{"formula": "orthorhombic RbTi3NbO9", "sg": "Pmn21, #31", "xc": "r2SCAN meta-GGA", "volume [Å³/atom]": 13.0}
{"formula": "Cs3AgTe2", "sg": "R-3c", "xc": "r²SCAN+rVV10", "volume [Å³/atom]": 51.7}
{"formula": "monoclinic NbV2Te6", "sg": "C2/m, #12", "xc": "r²SCAN+rVV10", "volume [Å³/atom]": 26.1}
{"formula": "triclinic La5C2I9", "sg": "P-1, #2", "xc": "r2SCAN meta-GGA", "volume [Å³/atom]": 35.4}
{"formula": "tetragonal Mg8AlSn7As16", "sg": "I-4, #82", "xc": "r2SCAN meta-GGA", "volume [Å³/atom]": 27.3}
{"formula": "cubic NaYOsH6", "sg": "F-43m, #216", "xc": "r2SCAN meta-GGA", "volume [Å³/atom]": 9.7}
{"formula": "MgRuO4", "sg": "Cmmm", "xc": "r2SCAN meta-GGA", "volume [Å³/atom]": 10.7}
{"formula": "ZrNb2Te6", "sg": "C2/m", "xc": "r²SCAN+D4", "volume [Å³/atom]": 28.5}
{"formula": "tetragonal PrIr2Sb2", "sg": "P4/nmm, #129", "xc": "r2SCAN meta-GGA", "volume [Å³/atom]": 21.6}
{"formula": "orthorhombic Sc2Mg3Tl3", "sg": "Pmmm, #47", "xc": "r2SCAN meta-GGA", "volume [Å³/atom]": 22.5}
{"formula": "orthorhombic In3SbO7", "sg": "Pnma, #62", "case": "spin polarisation off", "xc": "HSE06 hybrid DFT", "volume [Å³/atom]": 12.1}
{"formula": "orthorhombic K3SbSeS3", "sg": "Cmc21, #36", "xc": "r2SCAN meta-GGA", "volume [Å³/atom]": 30.1}
{"formula": "orthorhombic CaAgAsO4", "sg": "Pnma, #62", "xc": "r2SCAN meta-GGA", "volume [Å³/atom]": 14.8}
{"formula": "orthorhombic LaRh3Si2", "sg": "Imma, #74", "xc": "r2SCAN meta-GGA", "volume [Å³/atom]": 16.4}
{"formula": "orthorhombic NbIrGe", "sg": "Pnma, #62", "xc": "r2SCAN meta-GGA", "volume [Å³/atom]": 15.6, "experimental value": "volume = 15.52 Å³/atom (diffraction)"}
{"formula": "zeta′-Ag2Ga", "xc": "r2SCAN meta-GGA", "volume [Å³/atom]": 16.8}